Simulation summary

A 2D form of trigonal ordered InSe₀.₅S₀.₅ [P3m1, trigonal] (number of layers: 2) was studied in PBE+D3(BJ), where its cleaving energy equals 0.31 J/m^2.

trigonal ordered W₀.₅Mo₀.₅SSe [P3m1, trigonal] was studied in PBE+D3(BJ), where its length of lattice vector a equals 3.214 angstrom and its c-axis length equals 24.86 angstrom.

Within GGA-PBE, a hexagonal Hf₃Sb₂S₃(101̄1) slab [P6̄2m, hexagonal] (10.0 Å thick film) (remark: doubtful: it includes the strain energy of another functional's geometry) is found to have a surface formation energy of 0.44 J/m^2.

Within GGA-PBEsol, a tetragonal RhLaSi₃(100) slab [I4mm, tetragonal] (12.7 Å thick film) is found to have an E_vac − EF of 3.95 eV.

Within HSE06@PBE, a neutral Se vacancy defect (Vac_Se) (site 2 of 3) in trigonal ordered MoS₀.₅Se₁.₅ [P3m1, trigonal] (periodic cell with 24 atoms) is found to have a theoretical max. energy gap near EF of 0.746 eV and a theoretical E_LUMO − E_HOMO of 0.746 eV.

Within HSE06@PBE, a 2D form of Bi₃SbSe₂Te₄ (remark: doubtful) is found to have a VBM depth below vacuum of 5.91 eV.

Within MACE-MPA-0 (machine-learned potential), a neutral P vacancy defect (Vac_P) (site 2 of 2) in hexagonal TiP [P6₃/mmc, hexagonal] (supercell of 32 atoms, under phosphorus-rich conditions) is found to have a defect formation enthalpy ΔHf of 2.83 eV.

a fluorite-type CoSi₂(311) slab [Fm3̄m, cubic] (9.6 Å thick film) was studied in GGA-PBEsol, where its E_vac − EF equals 4.96 eV. In experiments on CoSi2 (Fm-3m), the work function is 4.77 eV (photoemission in ultrahigh vacuum).